First-principles data

According to GFN1-xTB (tight binding), ZrTi4V2N7 in R3m (+2% biaxial strain parallel to (0001)) has an average volume per atom of 9.1 A^3/atom.
According to DFT (PBE), TiTa2NbAl12 in Pmmm has an average volume per atom of 16.0 A^3/atom.
At the DFT (PBE) level, W3MoFe8 in P3m1 (-2% biaxial strain parallel to (10-10)) (remark: doubtful) shows an average volume per atom of 11.9 A^3/atom.
According to DFT (PBEsol), Hg2SeTe in R3m has an average volume per atom of 31.8 A^3/atom.
At the PET-OMAD-S (machine-learned potential) level, wurtzite GeC (at 3 gigapascals) shows an average volume per atom of 11.7 A^3/atom.
According to GFN1-xTB (tight binding), Bi2Se in P-3m1 (remark: doubtful: it relaxed to a cell whose proportions differ from the given one's by over 8%) has an average volume per atom of 28.5 A^3/atom.
According to DFT (PBE), Mn6AlGaC2 in Fm-3m (uniaxially strained by +0.8% along [111]) has an average volume per atom of 11.1 A^3/atom.
At the DFT (PBEsol) level, MnS2 in Pnnm (uniaxially strained by +0.75% along [100]) shows an average volume per atom of 13.5 A^3/atom. Measurements on unstrained MnS2 (Pa-3) find a volume of 18.76 Å³/atom (diffraction).
At the PET-OMat-S (machine-learned potential) level, CuNi3Zn4 in I4/mmm (+1.6% biaxial strain parallel to (001)) shows an average volume per atom of 12.3 A^3/atom.
At the PET-OMat-S (machine-learned potential) level, La2ScFeO6 in R-3 (at 5 gigapascals) shows an average volume per atom of 12.1 A^3/atom.
According to PET-OMAD-S+D3(BJ) (machine-learned potential), anatase HfO2 in I41/amd has an average volume per atom of 13.6 A^3/atom. Experiment gives HfO2 (P21/c) a volume of 11.53 Å³/atom (diffraction).
At the DFT (PBE) level, face-centered cubic Sb shows an average volume per atom of 28.0 A^3/atom. In experiments on it, the volume is 24.49 Å³/atom (diffraction).